Computed values

HSE06+D3 predicts that C3H3BrO2 (space group No. 36) (under 2 GPa) has a calculated smallest direct gap of 4.080 eV and a median energy of the optical transitions of 10.45 eV.

r2SCAN0 predicts that TiHgCu2S4 (space group No. 121) has a calculated smallest direct gap of 2.277 eV.

PBE0@PBE predicts that Y4HfZr3O14 (space group R-3m) (+3% biaxial strain in the (0001) plane, other dimensions held) has a calculated smallest direct gap of 5.567 eV.

PBEsol0 predicts that AgK2F3 (space group No. 164) has a calculated smallest direct gap of 4.705 eV.

rSCAN gives LaLuAl2O6 (space group P4/mmm) a calculated smallest direct gap of 3.980 eV.

r2SCAN+D3(BJ) gives CBrN (space group No. 107) (under 2 GPa) a calculated smallest direct gap of 4.658 eV.

rev-vdW-DF2 gives C2ClNO (space group No. 2) (under 1.5 GPa) a calculated smallest direct gap of 2.913 eV.

In the lab, GeSe2 (P21/c) shows a band gap of 2.74 eV (at an unstated temperature). r²SCAN gives GeSe2 (space group No. 122) a calculated smallest direct gap of 2.237 eV.

DD-r2SCANH gives V2CaO6 (space group No. 12) (-1.5% strain applied along the [010] axis) a calculated smallest direct gap of 5.538 eV.

HSE06@PBE predicts that Li14P2N6O3 (space group No. 147) ((0001) plane strained biaxially by +2.4%) has a calculated smallest direct gap of 5.283 eV.

HSE06 gives PbSr3S4 (space group No. 123) a calculated smallest direct gap of 1.872 eV.

HSE06 predicts that SnSr2H8 (space group No. 12) has a calculated smallest direct gap of 3.558 eV.